Formula; Space group; Case; experiment; Functional; Remark; Computed bandgap [eV]
Sc₂BiS; R3̄m, rhombohedral; -; -; HLE17; -; 0.00
Pd3Cu; -; (0001) film, about 9 Å thick, with Zn for the outermost Cu; -; HSE06; -; 0.00
VIrGa; P6̄2m, hexagonal; -; -; PBEsol+DMFT; -; 0.00
Ag₂Al; Cm, monoclinic; -; -; r2SCAN; -; 0.00
AgBiSF₂; Cmcm, orthorhombic; -; -; HSE03; -; 3.05
TaGa₂Al; -; slab model of the (100) surface, about 11 Å thick ({110} on the underlying tetragonal axes), with Sn for the outermost Al; -; HSE06; -; 0.00
CaMgO₂; -; slab model of the (010) surface, about 9 Å thick, with Cu for the outermost Mg; -; HSE06; -; 3.09
Co₂PtPd; P4/mmm, tetragonal; (110)-oriented surface, 3.7 Å film; -; PBEsol; -; 0.00
K₅H₄F; Immm, orthorhombic; (100)-oriented surface, 7.8 Å film; -; r²SCAN+rVV10; -; 3.08
LaLuO₃; P3m1, trigonal; -; LaLuO3 (Pnma): optical gap = 5.6 eV (at an unstated temperature, on a single crystal); AM05; -; 4.05
Ta₈Pt; I4/mmm, tetragonal; (100)-oriented surface, 19.2 Å film; -; HSE06; -; 0.00
Hf₃Ta₂Se₁₀; C2/m, monoclinic; -; -; r²SCAN+rVV10; -; 0.00
RuRh₂NiAl₄; P4mm, tetragonal; (110)-oriented surface, 4.2 Å film; -; r²SCAN+rVV10; -; 0.00
Ba5Mg4In4; C2/m; -; -; AM05; -; 0.00
IrPt; P4/nmm; (100) surface, 8.2 Å film; -; r²SCAN+SOC; -; 0.00
MgCd₂SSe₂; Cmc2₁, orthorhombic; -; -; r²SCAN+D4; -; 1.96
LaY3Ni4O10; Pm; -; -; HSE06; -; 3.34
Ti₂N₂O; Cmc2₁, orthorhombic; -; -; r2SCAN; -; 2.44
L12 PtNi₃; -; (311)-oriented surface, 6.5 Å film; -; HISS; -; 0.00
Zn₃Hg₄STe₆; Cm, monoclinic; -; -; HSEsol; -; 0.58
MgAg₈Sn₂; C2/m, monoclinic; (110)-oriented surface, 11.8 Å film; -; HSE06; -; 0.00
MgTi₂Ir₂; -; slab model of the (101) surface, about 11 Å thick (on the ordered crystal's own axes); -; HSE03; -; 0.00
ilmenite NiTiO₃; -; (112̄0)-oriented surface, 10.0 Å film; -; PBEsol; not the ground state; 0.21
TaTi₂C₃; P3̄m1, trigonal; (112̄0)-oriented surface, 9.2 Å film; -; r2SCAN; -; 0.00
Tl₂HfSe₃; P2₁/m, monoclinic; (010)-oriented surface, 7.9 Å film; -; PBEsol; -; 1.78
Cd₄HgS₃Se₂; R3m, rhombohedral; (010)-oriented surface, 4.2 Å film; -; HSE06; -; 2.72
RuAl₈; I4/mmm, tetragonal; (101)-oriented surface, 14.2 Å film; -; PBEsol; -; 0.00
MgIn₂S₂Te₂; C2, monoclinic; -; -; HSE06; -; 1.94
Hf₂ZrNbS₈; Pm, monoclinic; -; -; LDA; -; 0.00
Ga₂SnI₆; R3, rhombohedral; -; -; HISS; -; 2.96
4Hb-TaS2; P63/mmc; sheet, 3 layers; -; rMS-RPBEl; -; 0.00
Ru₄Ir; R3̄m, rhombohedral; -; -; BEEF-vdW; -; 0.00